First-principles data

Sc<sub>2</sub>O in P4/nmm by PBEsol -> calculated density 3.953 g cm⁻³, average nearest-neighbour interatomic distance 2.213 Å, length of lattice vector a 3.157 Å, lattice constant c 8.929 Å, average O-site bond length (6 nearest neighbors) 2.236 Å
Si<sub>2</sub>Ge<sub>3</sub>C in Imm2, strained +2.25% in shear between [010] and [100] by HSE06 (remark: doubtful) -> calculated E<sub>g</sub> (direct) 0.636 eV
Zn<sub>3</sub>Mg<sub>2</sub>S<sub>4</sub>Se in Imm2 by HSE06 -> calculated E<sub>g</sub> (direct) 3.368 eV
hexagonal BaBr2 in P-62m, +3% uniaxial strain along [1-100] by GW (G₀W₀@r2SCAN) -> calculated E<sub>g</sub> (direct) 6.008 eV
Au<sub>2</sub>CuTa<sub>4</sub> in Cmmm by HSE06 -> frequency of the lowest Γ-point optical mode (negative values denote imaginary frequencies) 54.82 cm-1
Al2BP2As in I-4m2, -1.6% biaxial strain in the (001) plane by LDA -> strain energy 5.101 meV/atom, mean biaxial stress (tension positive) -2.863 GPa
rock-salt BaTe in Fm-3m, at 2 GPa by PBEsol -> length of lattice vector a 6.827 Å, calculated density 5.531 g cm⁻³, average nearest-neighbour interatomic distance 3.413 Å, distance from barium to the closest atom in its first coordination shell 3.413 Å, d<sub>max</sub> from Ba to its first coordination shell 3.413 Å, volume strain ε<sub>V</sub> -5.376 % [experiment: BaTe (Fm-3m) at ambient pressure: density = 5.13 g/cm³ (298 K); BaTe (rock-salt, Fm-3m) at ambient pressure: a = 6.99 Å (298 K)]
Sb<sub>2</sub>Se<sub>2</sub>Te in R3m by PET-OMat-S+D3(BJ) (machine-learned potential) -> V/N 28.0 Å3/atom [experiment: volume = 28.79 Å³/atom (diffraction)]
chalcopyrite CuBSe2 in I-42d by HISS+SOC -> frequency of the lowest Γ-point optical mode (negative values denote imaginary frequencies) 80.18 cm-1
AuAgNa<sub>2</sub>S<sub>2</sub> in P-6m2 by MACE-MPA-0 (machine-learned potential) (remark: doubtful: the cell is unstable against strain in DFT) -> C44 8.60 GPa, Poisson's ratio from the Hill-averaged bulk and shear moduli 0.433
Bi<sub>2</sub>Cs<sub>3</sub>Br<sub>9</sub> perovskite, -3% (0001) biaxial strain by HSE06 -> V/N 39.6 Å3/atom [experiment: unstrained Bi2Cs3Br9 (P-3m1): volume = 38.79 Å³/atom (diffraction)]
Ga2Al2N3Sb in P3m1, at 5 GPa by LDA -> V/N 13.5 Å3/atom